Calculated properties

With PBEsol, we obtain for In1 P1 (+2% (001) biaxial strain) (remark: without LO-TO splitting) an ω$_{max}$(Γ) of 293 cm-1. When unstrained In1 P1 (zinc blende, F-43m) is measured, the highest zone-centre phonon is 305 cm⁻¹ (single crystal, 300 K, Raman scattering).
With PBEsol, we obtain for Sn7Si5 in C2 (remark: without LO-TO splitting) an ω$_{max}$(Γ) of 414 cm-1.
With rev-vdW-DF2, we obtain for PbS in P63mc (remark: without LO-TO splitting) an ω$_{max}$(Γ) of 237 cm-1. As measured, PbS (Fm-3m) has a highest zone-centre phonon of 65.04 cm⁻¹ (300 K, zone-centre TO phonon).
Calculations on trigonal ordered Ga$_{0.5}$Al$_{0.5}$Sb in No. 156 with PET-OMat-S (machine-learned potential) (remark: without LO-TO splitting) yield an ω$_{max}$(Γ) of 303 cm-1.
With MACE-MPA-0 (machine-learned potential), we obtain for CdZnSn2O6 in R3 (remark: without LO-TO splitting) an ω$_{max}$(Γ) of 585 cm-1.
Calculations on Co2Si in Fm-3m with LDA (remark: without LO-TO splitting) yield an ω$_{max}$(Γ) of 444 cm-1.
With PBEsol, we obtain for cubic C in No. 227 (under +1.8% shear between [110] and [001]) (remark: without LO-TO splitting) an ω$_{max}$(Γ) of 1333 cm-1. When unstrained C (diamond, Fd-3m) is measured, the highest zone-centre phonon is 1332.3 cm⁻¹ (Raman).
Calculations on monoclinic ordered Sn$_{0.1}$Ge$_{0.6}$Si$_{0.3}$ in No. 8 with MACE-MPA-0 (machine-learned potential) (remark: without LO-TO splitting) yield an ω$_{max}$(Γ) of 385 cm-1.
Calculations on tetragonal ordered Ge$_{0.5}$Si$_{2.5}$N$_{4}$ in No. 82 with PET-MAD-S 1.6 (machine-learned potential) (remark: without LO-TO splitting) yield an ω$_{max}$(Γ) of 949 cm-1.
Calculations on rhombohedral C5 Si4 Zr1 in No. 160 with PET-OMat-S (machine-learned potential) (remark: without LO-TO splitting) yield an ω$_{max}$(Γ) of 878 cm-1.
Calculations on As1 Ga1 (+3% (001) biaxial strain) with Tersoff (force field) (remark: without LO-TO splitting) yield an ω$_{max}$(Γ) of 335 cm-1. Measurements on unstrained As1 Ga1 (F-43m) find a highest zone-centre phonon of 269.1 cm⁻¹ (polycrystal, 295 K, micro-Raman).
With PBE, we obtain for rhombohedral ordered AgTa$_{0.5}$Nb$_{0.5}$O$_{3}$ in No. 148 (remark: without LO-TO splitting) an ω$_{max}$(Γ) of 863 cm-1.
With PBE, we obtain for monoclinic Al1 O3 Sc1 in No. 15 (remark: without LO-TO splitting) an ω$_{max}$(Γ) of 727 cm-1.
Calculations on fluorite-type Al$_{2}$Cu in No. 225 (-3% (001) biaxial strain) with LDA (remark: without LO-TO splitting) yield an ω$_{max}$(Γ) of 339 cm-1.
Calculations on rock-salt SrTe in No. 225 (-1.6% (001) biaxial strain) with MACE-MPA-0 (machine-learned potential) (remark: without LO-TO splitting) yield an ω$_{max}$(Γ) of 123 cm-1.
With PBEsol, we obtain for TaNb in Cmmm (remark: without LO-TO splitting) an ω$_{max}$(Γ) of 167 cm-1.
With EAM (force field), we obtain for orthorhombic Co1 Fe1 Ni1 Pt1 in No. 47 (remark: without LO-TO splitting) an ω$_{max}$(Γ) of 278 cm-1.
With SevenNet-l3i5 (machine-learned potential), we obtain for monoclinic Ge2 O3 Zn1 in No. 12 (remark: doubtful: it relaxed to a cell whose proportions differ from the given one's by over 8%; without LO-TO splitting) an ω$_{max}$(Γ) of 536 cm-1.
With PBEsol, we obtain for dyscrasite (Ag$_{3}$Sb) in No. 25 (remark: without LO-TO splitting) an ω$_{max}$(Γ) of 155 cm-1.
With PET-OMat-S (machine-learned potential), we obtain for orthorhombic Nb1 Si8 V2 W1 in No. 47 (remark: without LO-TO splitting) an ω$_{max}$(Γ) of 411 cm-1.
With PBE, we obtain for cubic C1 Cu3 Hg1 in No. 221 (+2.4% (001) biaxial strain) (remark: without LO-TO splitting) an ω$_{max}$(Γ) of 611 cm-1.
With PET-MAD-S 1.6 (machine-learned potential), we obtain for monoclinic N6 Nb1 Zr5 in No. 12 (remark: without LO-TO splitting) an ω$_{max}$(Γ) of 506 cm-1.
With PET-MAD-S 1.6 (machine-learned potential), we obtain for Y2In3GaN6 in Cm (remark: without LO-TO splitting) an ω$_{max}$(Γ) of 619 cm-1.
Calculations on monoclinic Ag4 Fe3 Pd3 Pt2 in No. 10 with PET-OMat-S (machine-learned potential) (remark: not the ground state; without LO-TO splitting) yield an ω$_{max}$(Γ) of 204 cm-1.
With PET-OMAD-S (machine-learned potential), we obtain for InGa3B2N6 in P3m1 (remark: without LO-TO splitting) an ω$_{max}$(Γ) of 1194 cm-1.
With PBEsol, we obtain for orthorhombic Bi1 Ga1 Pt2 in No. 59 (remark: without LO-TO splitting) an ω$_{max}$(Γ) of 208 cm-1.
Calculations on hexagonal ordered CdS$_{0.5}$Se$_{0.5}$ in No. 186 (constrained to the Hg$_{2}$SSe lattice) with PET-MAD-S 1.6 (machine-learned potential) (remark: without LO-TO splitting) yield an ω$_{max}$(Γ) of 271 cm-1.
Calculations on HfZrS3Se in P3m1 (+3.6% biaxial strain in the (0001) plane) with PBE+D3(BJ) (remark: without LO-TO splitting) yield an ω$_{max}$(Γ) of 307 cm-1.
With MACE-MPA-0 (machine-learned potential), we obtain for trigonal Cu1 O2 Zn1 in No. 156 (remark: without LO-TO splitting) an ω$_{max}$(Γ) of 441 cm-1.
Calculations on tetragonal Co1 Mn1 Ni3 Pt3 in No. 115 with PET-OMat-S (machine-learned potential) (remark: without LO-TO splitting) yield an ω$_{max}$(Γ) of 242 cm-1.
With PET-OMat-S (machine-learned potential), we obtain for Zr2Fe in I4/mcm (+1% uniaxial strain along [100]) (remark: without LO-TO splitting) an ω$_{max}$(Γ) of 216 cm-1.
Calculations on tetragonal Al2 O6 Sr1 Zr1 in No. 123 with rigid-ion Morse (force field) (remark: without LO-TO splitting) yield an ω$_{max}$(Γ) of 885 cm-1.